Compound & Symmetry & System & observed & Functional & Remark & Result \\
\hline
orthorhombic MgCu3 & Cmmm & in the MgAg3 lattice & - & AM05 & - & near-Fermi-level density of states (DOS, window half-width ≈ 0.2 eV) 0.346 states/eV per atom; avg. Fermi velocity vF 9.174 10⁵ m/s \\
orthorhombic In2AlAs2Sb & Imm2 & - & - & PBE+D3 & - & volume per atom 28.9 A^3/atom \\
tetragonal LiBeP & P4/nmm & - & - & HSE & - & theoretical electronic band gap 1.81 eV \\
monoclinic NbSb2 & C2/m & -3.6% (010) biaxial strain, out-of-plane dimension fixed & - & PET-OMAD-S (machine-learned potential) & - & strain energy per atom 51.17 meV atom⁻¹; half-trace of the in-plane stress tensor (compression negative) -11.38 GPa \\
orthorhombic W2MoO9 & Cmmm & +2% (001) biaxial strain, out-of-plane dimension fixed & - & GGA-PBE & doubtful: the gap is so narrow that the bands may be inverted & electron effective mass 0.24 m_0 \\
MgO & - & - & band gap = 7.8 eV & GW (G₀W₀@LDA) & - & theoretical electronic band gap 7.15 eV \\
orthorhombic Sn2ZrNbO6 & Pmm2 & in the Ge2ZrNbO6 lattice & - & GGA-PBEsol & - & mean nearest-neighbour distance 2.034 Å; Sn-site bond length averaged over the 4 nearest neighbours 2.408 Å \\
Hf2Zr3N5 & C2/m & - & - & PET-OMat-S (machine-learned potential) & without LO-TO splitting & highest phonon wavenumber at q = 0 (without LO–TO splitting) 502 1/cm \\
AlGa3P4 & P-43m & +2.4% biaxial strain in the (001) plane & - & GGA-PBEsol & - & electron effective mass 0.31 m_0 \\
HoB2 & P6/mmm & +2% biaxial strain in the (0001) plane & - & r²SCAN & - & avg. Fermi velocity vF 5.831 10⁵ m/s; largest local spin magnetic moment μ_spin 3.967 Bohr magnetons; strain energy per atom 11.44 meV atom⁻¹; half-trace of the in-plane stress tensor (compression negative) 7.629 GPa \\
tetragonal MgSnN2 & I-42d & - & - & vdW-DF-cx & - & electron effective mass 0.13 m_0 \\
trigonal MgCdZn4O6 & P3m1 & - & - & HSE06@PBE & - & theoretical Eg^dir 1.799 eV \\
TaReS3Se & P3m1 & - & - & MACE-MPA-0 (machine-learned potential) & doubtful: it includes the strain energy of another functional's geometry & E_f -0.60 eV per atom \\
HfMoN2 & P-3m1 & -1.5% biaxial strain in the (0001) plane & - & PET-OMat-S (machine-learned potential) & - & volume per atom 10.9 A^3/atom \\
rutile SnO2 & - & - & band gap = 3.6 eV (n-type) & WC & - & theoretical Eg^dir 0.693 eV \\
alpha-quartz SiO2 & P3221 & -0.8% biaxial strain in the (0001) plane & unstrained SiO2 (P3121): volume = 12.62 Å³/atom (diffraction) & GGA-PBEsol & - & volume per atom 11.9 A^3/atom \\
TaNbMo2Se8 & - & atomically thin sheet, εyy = +1.5%, other strain components zero, y in-plane and ⊥ shortest lattice vector & - & GGA-PBE & - & work function 5.46 eV \\
hexagonal SrAu2 & P6/mmm & -1.5% (0001) biaxial strain, out-of-plane dimension fixed & - & GGA-PBE & - & lowest optical phonon frequency at Γ (imaginary shown as negative) 45.72 1/cm \\
orthorhombic SnGe2SiO8 & Imm2 & - & - & MACE-MPA-0 (machine-learned potential) & - & lowest optical phonon frequency at Γ (imaginary shown as negative) 130.5 1/cm \\
trigonal NaAgB2H8 & P3m1 & - & - & rSCAN & - & theoretical Eg^dir 3.772 eV \\
MoSe2 & - & sheet & - & HSE06@PBE & doubtful: the step to a band edge, which was taken from another method's bands, may not hold here & E_vac − E_CBM 3.31 eV \\
Ba3SnO4 & - & atomically thin sheet & - & PW91 & doubtful & E_vac − E_VBM 3.37 eV \\
rhombohedral Y4IrCuZn2 & R-3m & - & - & r2SCAN+SOC & - & near-Fermi-level density of states (DOS, window half-width ≈ 0.2 eV) 0.480 states/eV per atom \\
AlB3As4 & Imm2 & - & - & PET-OMat-S+D3(BJ) (machine-learned potential) & - & volume per atom 19.9 A^3/atom \\
antifluorite Mg2C & - & uniaxial strain ∥ [001]: -1.2% & - & GGA-PBEsol & - & volume per atom 13.1 A^3/atom \\
orthorhombic BaSrHf2O6 & Cmmm & uniaxial strain ∥ [100]: -1.5% & - & GGA-PBEsol & - & distance from barium to the furthest atom in its first coordination sphere 3.131 Å; average lateral strain 0.272 % \\
orthorhombic ThCoZn4 & Cmcm & - & - & r²SCAN & - & volumetric mass density 8.898 g/cc; mean nearest-neighbour distance 2.560 Å; cell parameter a 3.989 Å; lattice constant b 15.10 Å; cell parameter along the c axis 6.845 Å; average distance from the Zn site to its first coordination shell 2.834 Å \\
Al & - & - & transverse speed of sound = 3.04 km/s (298 K), Debye temperature = 394 K (fcc) & GGA-PBE & - & transverse sound velocity vt of the polycrystalline aggregate 3.162 km/s; Debye temperature from elastic constants 416.4 K \\
orthorhombic RuVO4 & Cmmm & in the RuNbO4 lattice & - & GGA-PBEsol & doubtful: the run may have ended in a false, metastable or unconverged electronic or spin state & near-Fermi-level density of states (DOS, window half-width ≈ 0.2 eV) 0.972 states/eV per atom; largest local spin magnetic moment μ_spin 0.000 Bohr magnetons \\
rock-salt GaN & Fm-3m & - & GaN (2H, P63mc): static permittivity = 8.9 & DFT-LDA & - & static dielectric constant ε0 50.3 \\
trigonal Te & - & uniaxial [1-100] strain of -4.5%, laterally clamped & - & PET-OMat-S+D3(BJ) (machine-learned potential) & - & lowest optical phonon frequency at Γ (imaginary shown as negative) 78.44 1/cm \\
tetragonal BaPbSn2O6 & I4mm & - & - & MACE-MPA-0 (machine-learned potential) & - & volume per atom 14.5 A^3/atom \\